DFT results

We ran HSE on CaIn2As2 [R-3m] and found that its calculated minimum direct band gap is 0.47 eV and its calculated Eg^SOC is 0.46 eV.
We ran HSE on Fe(SeO3)2 [P21/c] and found that its calculated minimum direct band gap is 1.38 eV.
We ran HSE on hexagonal Cs3Mo2Br9 [P6_3/mmc] and found that its calculated minimum direct band gap is 3.30 eV.
When monoclinic K4RhO4 [C2/m] is calculated with HSE, the calculated minimum direct band gap is 2.58 eV.
When rhombohedral Ga2CrVO6 [R3] is calculated with HSE, the calculated minimum direct band gap is 3.13 eV.
When cubic InUF6 [Fm-3m] is calculated with HSE, the calculated minimum direct band gap is 3.14 eV.
When hexagonal CsAs [P-62m] is calculated with HSE, the calculated minimum direct band gap is 1.28 eV and the calculated Eg^SOC is 1.20 eV.
When trigonal Cs2CaRuH6 [P-3m1] is calculated with r²SCAN, the calculated minimum direct band gap is 1.66 eV.
We ran HSE on triclinic LiNp5S8 [P1] and found that its calculated minimum direct band gap is 1.72 eV.
We ran HSE on orthorhombic Bi2TeSe2 [Immm] and found that its calculated minimum direct band gap is 0.68 eV and its calculated Eg^SOC is 0.00 eV. Measurements on Bi2TeSe2 (alloy, R-3m) find a band gap of 0.25 eV (ARPES at 10-80 K).
When C7H6S5 [P-1] is calculated with HSE, the calculated minimum direct band gap is 2.23 eV and the calculated Eg^SOC is 2.10 eV.
We ran HSE on monoclinic Tl3YPu2S6 [C2/m] and found that its calculated minimum direct band gap is 2.51 eV.
When NaCaNbO4 [Cmcm] is calculated with HSE, the calculated minimum direct band gap is 5.83 eV and the calculated Eg^SOC is 5.70 eV.
When orthorhombic Rb2LiPbI5 [Cmc2_1] is calculated with r2SCAN+rVV10, the calculated minimum direct band gap is 2.94 eV and the calculated Eg^SOC is 2.20 eV.
When triclinic CsPb2PdBr8 [P-1] is calculated with HSE, the calculated minimum direct band gap is 1.49 eV.
When Y2HgOsO8 [Cmmm] is calculated with HSE, the calculated minimum direct band gap is 1.50 eV, the calculated Eg^SOC is 1.20 eV and the calculated lowest direct bandgap including spin-orbit interaction is 1.35 eV.
When monoclinic AgCrO4 [P2_1/c] is calculated with HSE, the calculated minimum direct band gap is 1.70 eV.
When K2CoO3 [Cmcm] is calculated with HSE, the calculated minimum direct band gap is 2.30 eV.
We ran r2SCAN+U on monoclinic Mn13Al4Sb2Si2O28 [C2/m] and found that its calculated minimum direct band gap is 1.99 eV and its calculated Eg^SOC is 1.94 eV.
We ran r2SCAN+U on triclinic Li2CdCrCl6 [P1] and found that its calculated minimum direct band gap is 1.63 eV.
When Li5SiN3 [C2/c] is calculated with r²SCAN, the calculated minimum direct band gap is 3.04 eV.
We ran HSE on ZrTiO4 [I41/a] and found that its calculated minimum direct band gap is 5.02 eV and its calculated Eg^SOC is 4.88 eV. In experiments on ZrTiO4 (alloy, Pbcn), the band gap is 3.65 eV (diffuse reflectance at room temperature).
We ran HSE on monoclinic Rb3BiSc2Se6 [C2/m] and found that its calculated minimum direct band gap is 3.20 eV, its calculated Eg^SOC is 2.51 eV and its calculated lowest direct bandgap including spin-orbit interaction is 2.54 eV.
We ran HSE on monoclinic K3InF7 [Cm] and found that its calculated minimum direct band gap is 3.44 eV.
We ran r²SCAN on monoclinic RbCuF4 [P2_1/c] and found that its calculated minimum direct band gap is 1.22 eV.
When rhombohedral AgOsF6 [R-3] is calculated with HSE, the calculated minimum direct band gap is 3.02 eV.
We ran HSE on triclinic C7H5NO4 [P-1] and found that its calculated minimum direct band gap is 4.03 eV and its calculated Eg^SOC is 3.81 eV.
We ran GW (G0W0@r2SCAN) on orthorhombic ordered Hg0.25Zn0.75S [Pmn2_1] and found that its calculated minimum direct band gap is 2.65 eV, its quasiparticle residue at the top of the valence band is 0.77, its renormalisation factor Z at the conduction-band minimum is 0.80, its calculated Eg^SOC is 2.65 eV and its calculated lowest direct bandgap including spin-orbit interaction is 2.65 eV.
We ran GW (G0W0@r2SCAN) on trigonal GeAsTe3 [P-31m] and found that its calculated minimum direct band gap is 0.83 eV, its quasiparticle residue at the top of the valence band is 0.76, its renormalisation factor Z at the conduction-band minimum is 0.77, its calculated Eg^SOC is 0.60 eV and its calculated lowest direct bandgap including spin-orbit interaction is 0.66 eV.
We ran r2SCAN+rVV10 on monoclinic Cu(O2)F3 [P2/m] and found that its calculated minimum direct band gap is 0.29 eV.
We ran r2SCAN+rVV10 on Pr2H2Br3Cl [P3m1] (remark: 4f levels left out) and found that its calculated minimum direct band gap is 4.21 eV.
We ran r2SCAN+rVV10 on monoclinic PmSCl [P2_1/c] (remark: 4f levels left out) and found that its calculated minimum direct band gap is 3.08 eV.